Simulation summary

formula	space group	measured	functional	remark	result
KVBr3	P6_3/mmc, hexagonal	-	DFT-r2SCAN	-	maximum magnetic moment on an individual atom 2.49 μ_B; net magnetization 0.00 T; E(lowest non-FM order) − E(FM) -117 meV per magnetic atom
Tl2MnO3	C2/c, monoclinic	-	r²SCAN+U	-	maximum magnetic moment on an individual atom 2.61 μ_B; net magnetization 0.00 T; E(lowest non-FM order) − E(FM) -56 meV per magnetic atom
spinel Ni3Se4	-	-	DFT-r2SCAN	-	maximum magnetic moment on an individual atom 0.47 μ_B; net magnetization 0.04 T; absolute value of the spin polarization at EF 57 %
BaRuO4	I4_1/a, tetragonal	-	r²SCAN+rVV10	-	maximum magnetic moment on an individual atom 0.80 μ_B; net magnetization 0.00 T; E(lowest non-FM order) − E(FM) -6 meV per magnetic atom
ThMnCoAs2	I4/mmm	-	DFT-r2SCAN	-	maximum magnetic moment on an individual atom 3.90 μ_B; net magnetization 0.00 T; absolute value of the spin polarization at EF 0.0 %; E(lowest non-FM order) − E(FM) -173 meV per magnetic atom
Co9NiH2	P4/m, tetragonal	-	DFT-r2SCAN	-	maximum magnetic moment on an individual atom 1.85 μ_B; net magnetization 1.73 T; absolute value of the spin polarization at EF 70 %; E(lowest non-FM order) − E(FM) 156 meV per magnetic atom
Cu2IO6	C2, monoclinic	-	r²SCAN+rVV10	-	maximum magnetic moment on an individual atom 0.98 μ_B; net magnetization 0.12 T
Co3FeS8	R-3, rhombohedral	-	DFT-r2SCAN	-	maximum magnetic moment on an individual atom 1.06 μ_B; net magnetization 0.21 T; absolute value of the spin polarization at EF 100 %; E(lowest non-FM order) − E(FM) 72 meV per magnetic atom
Sr2Co2O5	Pmc2_1, orthorhombic	SrCoO2.5 (Ima2): ordered moment = 3.12 μB (for Co, give or take 0.13, the larger of two, on the octahedral site, at 10 K, by neutron diffraction, on a powder)	r²SCAN+U	-	maximum magnetic moment on an individual atom 2.83 μ_B; net magnetization 0.00 T; E(lowest non-FM order) − E(FM) -171 meV per magnetic atom
BiFeO3	R3m, rhombohedral	BiFeO3 (R3c): saturation magnetisation = 0.0013 T (298 K, approximate, epitaxial film of an antiferromagnet); BiFeO3 (R3c): ordered moment = 3.9 μB (for Fe, give or take 0.2, including the spin that spreads onto neighbouring oxygen, at 5 K, by inelastic neutron scattering, on a single crystal)	r²SCAN+U	-	maximum magnetic moment on an individual atom 3.88 μ_B; net magnetization 0.00 T; E(lowest non-FM order) − E(FM) -228.1 meV per magnetic atom
CsNi8Bi8	P4/m, tetragonal	-	r²SCAN+rVV10	the magnetic order is undecided	maximum magnetic moment on an individual atom 0.42 μ_B
Co3Cr3Se8	R-3m, rhombohedral	-	DFT-r2SCAN	-	maximum magnetic moment on an individual atom 2.77 μ_B; net magnetization 0.13 T; E(lowest non-FM order) − E(FM) -32 meV per magnetic atom